DFT results

When the (10-10) surface of V5Cr (space group P63/mmc) (12.8 Å film) is calculated with HSE, the calculated E_gap is 0.00 eV. When the (010) surface of La3PAs2 (space group Immm) (12.1 Å film) is calculated with HSE, the calculated E_gap is 0.15 eV. When the (11-20) surface of LiGeBiTe3 (space group P3m1) (4.3 Å film) is calculated with HSE, the calculated E_gap is 1.73 eV. We ran r²SCAN on a (10-10)-oriented surface of hR24-tungsten triboride (space group #166) (thickness t = 7.5 Å) and found that its calculated E_gap is 0.00 eV. When the (11-20) surface of KBiS2 (space group P-3m1) (8.1 Å film) is calculated with optB86b-vdW, the calculated E_gap is 1.92 eV. Measurements on bulk KBiS2 (R-3m) find a band gap of 1.55 eV (powder, diffuse reflectance). When a (010)-oriented surface of TiHf2C2 (space group #12) (thickness t = 9.2 Å) is calculated with GGA-PBEsol, the calculated E_gap is 0.00 eV. We ran HISS+SOC on a (010)-oriented surface of Cd3S2Te (space group #43) (thickness t = 19.2 Å) and found that its calculated E_gap is 2.21 eV. When a (10-10)-oriented surface of Ga3FeLa3Ge2 (space group #189) (thickness t = 18.5 Å) is calculated with HSE03, the calculated E_gap is 0.00 eV. When Fe2NbTe3 (space group #11) is calculated with HSEsol, the calculated E_gap is 0.00 eV. When Zn3Hg2Se3Te2 (space group #8) is calculated with N12-SX, the calculated E_gap is 0.78 eV. We ran r²SCAN on lithium peroxide (LiO) (space group #136) and found that its calculated E_gap is 3.75 eV. When LiO (P63/mmc) is measured, the optical gap is 3.0 eV (powder, 295 K, UV/Vis diffuse reflectance). When Ti2CoGe2 (space group #127) is calculated with HSE, the calculated E_gap is 0.00 eV. We ran HSE on Mn3GeC (space group #140) (remark: doubtful) and found that its calculated E_gap is 0.00 eV. We ran HSEsol on the (010) surface of RbAgHgSe2 (space group C2/m) (4.4 Å film) and found that its calculated E_gap is 2.89 eV. We ran DFT-LDA on Co2La2Mg (space group #71) and found that its calculated E_gap is 0.00 eV. When Mg8SiGe3 (space group #221) is calculated with vdW-DF, the calculated E_gap is 0.49 eV.